Formula; Space group; Case; Functional; Result; lab value
monoclinic Ga2S3; Cc; (010) facet, 6.6 Å film; GGA-PBE; surface energy 0.35 J/m²; -
PdSeS; P21/c; (001) facet, 5.8 Å film; GGA-PBEsol; surface energy 0.43 J/m²; -
TiTaAl4; Amm2; -; GGA-PBEsol; density of states within about 0.4 eV of the Fermi level 0.439 states/eV per atom; -
Pt2Al3; P-3m1; (0001) facet, 15.7 Å film; GGA-PBE; density of states within about 0.2 eV of the Fermi level 0.178 states/eV per atom; -
TaMo; Pm-3m; -; optB88-vdW; bulk modulus 233 GPa; -
C40 NbSi2; P6222; (0001) surface, 8.8 Å film; GGA-PBE; density of states within about 0.2 eV of the Fermi level 0.750 states/eV per atom; -
beta-Si3N4; -; (0001) facet, 7.3 Å film; LDA; electron affinity 4.33 eV; Si3N4 (amorphous): electron affinity = 2 eV
zinc-blende InP; F-43m; (110) surface, 4.2 Å film; r²SCAN; ionization potential 5.61 eV; ionisation energy = 5.85 eV ((110) face, photoemission)